Ba₂MnTeO₆ (space group Fm3̄m, No. 225), biaxially strained by -0.75% in the (001) plane by DFT-HSE06 (remark: not the ground state) -> theoretical electronic band gap 2.21 eV
Ti₈Mo₂NiPt intermetallic (space group I4/mmm, No. 139), biaxially strained by -1.5% in the (100) plane by DFT-r2SCAN -> lowest ω_opt(Γ) (< 0 if imaginary) 21.77 1/cm
SrMgAl₄ intermetallic (space group P6/mmm, No. 191), [112̄0] axis strained uniaxially by -1% by PET-MAD-S 1.6 (machine-learned potential) -> lowest ω_opt(Γ) (< 0 if imaginary) 100.4 1/cm
Zr₂ZnAl₃ intermetallic (space group R3̄m, No. 166) by PET-MAD-S 1.6 (machine-learned potential) -> cell volume per atom 17.1 Å³/atom
Mg2NbCu3 (space group P4/mmm) by MACE-MPA-0 (machine-learned potential) -> second-order elastic constant C44 71.07 GPa, νH 0.323, aggregate compressional wave velocity VP 4.586 km/s, aggregate shear-wave velocity VS 2.345 km/s, Debye temperature ΘD from the average sound velocity 315.1 K
BaMgCu₂ intermetallic (space group R3̄m, No. 166), at the lattice parameters of BaMgAu₂ by HSE12s -> theoretical electronic band gap 0.00 eV
Ga₄NAs₂Sb (space group I4̄, No. 82) by PET-MAD-S 1.6 (machine-learned potential) -> cell volume per atom 20.6 Å³/atom
Zr₃SiS (space group Cmcm, No. 63) by DFT-HSE06 (remark: without LO-TO splitting) -> highest optical phonon frequency at Γ 481 1/cm
Al₄CN₂O (space group I4̄2m, No. 121) by r²SCAN+D4 -> cell volume per atom 10.7 Å³/atom
ordered Ba₀.₇₅Ca₀.₂₅Se (space group P4/mmm, No. 123), [110] axis strained uniaxially by -4.5% by DFT-PBEsol -> cell volume per atom 31.9 Å³/atom
In4TeSe2S (space group Cm) by HSE06+D3(BJ) -> bulk modulus K 31 GPa
Pt₂AgCu₅ intermetallic (space group P4/mmm, No. 123) by PET-OMat-S (machine-learned potential) -> lowest ω_opt(Γ) (< 0 if imaginary) 79.22 1/cm
Ru4Zn2GaGe (space group P4/mmm) by PBEsol+DMFT -> maximum PM-phase persistent d-shell moment 0.218 μ_B, largest instantaneous d-shell moment m_inst 1.459 μ_B, QP mass enhancement 1.278
Mg₈In intermetallic (space group I4/mmm, No. 139) by DFT (LDA) (remark: doubtful: it includes the strain energy of another functional's geometry) -> formation energy per atom -0.04 eV atom⁻¹
CsNaHgSe₂ (cesium sodium mercury selenide) (space group I4̄m2, No. 119) by PBEsol+D3(BJ) -> formation energy per atom -0.87 eV atom⁻¹
PtPbSeTe (space group Amm2, No. 38) by rev-vdW-DF2 -> average DOS within approximately ±0.4 eV of the Fermi level 0.539 states/eV per atom, maximum zone-centre phonon frequency ω_max of the modelled cell 199.2 1/cm
BaFCl (space group P4/nmm, No. 129) by DFT-PBEsol -> cell volume per atom 22.5 Å³/atom; vs experimental value: volume 23.25 Å³/atom (diffraction)
MoCo₂ intermetallic (space group Immm, No. 71), (001) biaxial strain, ε∥ = +3%, ε⊥ = 0 by DFT-PBEsol -> average DOS within approximately ±0.2 eV of the Fermi level 1.358 states/eV per atom, average electron speed at the Fermi level 2.671 10⁵ m/s, spin polarization near the Fermi level -41.10 %, largest local magnetic moment (spin contribution) 0.759 μ_B, energy relative to the unstrained structure 37.34 meV/atom, average in-plane stress (σxx + σyy)/2 (tensile > 0) 15.63 GPa
Zr₄N (zirconium nitride) (space group Pm3̄m, No. 221) by TM -> formation energy per atom -0.78 eV atom⁻¹
MgInZr₈Cu₂ intermetallic (space group I4/mmm, No. 139) by DFT-r2SCAN -> lowest ω_opt(Γ) (< 0 if imaginary) 74.45 1/cm
Pt₂B (platinum boride) (space group Pnnm, No. 58) by HSE12 -> theoretical electronic band gap 0.00 eV
LaZr₂Zn intermetallic (space group P4/mmm, No. 123) by MS-PBEl -> average DOS within approximately ±0.2 eV of the Fermi level 0.667 states/eV per atom, average electron speed at the Fermi level 3.428 10⁵ m/s
wurtz-stannite Cu₂ZnSiS₄, [001] axis strained uniaxially by +2.25% by DFT-PBEsol -> cell volume per atom 17.7 Å³/atom; vs experimental value: unstrained Cu2ZnSiS4 (Pmn21): volume 18.26 Å³/atom (296 K, diffraction)
InTe (indium telluride) (space group R3̄m, No. 166) by rev-vdW-DF2 -> cell volume per atom 36.5 Å³/atom; vs experimental value: InTe (Fm-3m): volume 29.22 Å³/atom (diffraction)
TaNiCuAl (space group F-43m), on the lattice of TaIrCuAl by DFT-HSE06 -> net spin moment 0.00 μ_B/atom
Nb₄Mo intermetallic (space group I4/m, No. 87), biaxially strained by +1% in the (001) plane by DFT-r2SCAN -> lattice constant a 7.419 Å, cell parameter along the c axis 3.207 Å, density ρ 8.796 g/cc, mean nearest-neighbour (NN) spacing 2.792 Å, smallest first-neighbour distance of niobium 2.792 Å, longest Nb bond length in the first coordination shell 3.385 Å
CdSiCl6 (space group R-3) by SG4 -> formation energy per atom -0.94 eV atom⁻¹
ScPt intermetallic (space group Cmcm, No. 63) by DFT-PBEsol -> cell volume per atom 18.1 Å³/atom; vs experimental value: ScPt (Pm-3m): volume 17.48 Å³/atom (diffraction)
SrCa₅O₆ (strontium calcium oxide) (space group C2/m, No. 12) by WC (remark: doubtful: it includes the strain energy of another functional's geometry) -> formation energy per atom -3.01 eV atom⁻¹
Ga2BAlN3P (space group Pm) by DFT-r2SCAN -> average nearest-neighbor distance at the 2-coordinate P site 1.998 Å
Sc₈In₂AlGa intermetallic (space group Imm2, No. 44) by DFT (LDA) -> average DOS within approximately ±0.4 eV of the Fermi level 1.177 states/eV per atom
Ni₅Al₃ intermetallic (space group Cmmm, No. 65) by CHGNet 0.3.0 (machine-learned potential) (remark: doubtful: it relaxed to a cell whose proportions differ from the given one's by over 8%) -> lowest ω_opt(Γ) (< 0 if imaginary) 83.11 1/cm